Simulation summary

Calculations on SnIn2ZrO6 (R32) with PBE yield a me* of 0.89 m_e.
Calculations on cubic Li8SeS3 (Pm-3m, No. 221) with AM05 yield a me* of 0.36 m_e.
With r2SCAN+D3(BJ), we obtain for realgar (AsS) (P21/c, No. 14) ([010], [001] shear strain component = +5.4%) a me* of 0.82 m_e.
With PBE, we obtain for tetragonal hafnium tungsten oxide HfWO5 (I4mm, No. 107) a me* of 0.46 m_e.
Calculations on cubic SrTiO3 (Pm-3m) (-1.5% uniaxial strain along [111]) with PBEsol yield a me* of 0.54 m_e. Measurements on SrTiO3 (Pm-3m) find an electron mass of 1.5 mₑ (a cyclotron mass, at a low temperature, by quantum oscillations, on electron-doped single crystals).
Calculations on tetragonal tin cadmium oxide SnCdO2 (P4mm, No. 99) (at the lattice parameters of SnZnO2) with PBEsol+D3 yield a me* of 0.33 m_e.
With PBEsol, we obtain for a sheet of GeP (-1% biaxial strain in its plane) a me* of 0.26 m_e.
With r2SCAN, we obtain for Sc3Al2GaN6 (Pmm2) (on the lattice of Sc3Al2InN6) a me* of 0.42 m_e.
Calculations on tetragonal TaK2SbO6 (P4/mmm, No. 123) (uniaxial strain ε = +3% along [110]) with r2SCAN yield a me* of 0.25 m_e.
Calculations on GaAl2AsSb2 (Pm) (+1.5% shear strain between [010] and [100]) with PBE yield a me* of 0.05 m_e.
Calculations on 3R-MoS2 (uniaxial strain ε = +1.6% along [11-20]) with LDA (remark: doubtful) yield a me* of 0.63 m_e. Measurements on MoS2 (P63/mmc) find an electron mass of 0.85 m_e (approximate, electron-doped surface layer, density of order 1e13 cm-2, ARPES).
Calculations on rhombohedral indium aluminum oxide InAlO3 (R32, No. 155) with PBE yield a me* of 0.27 m_e.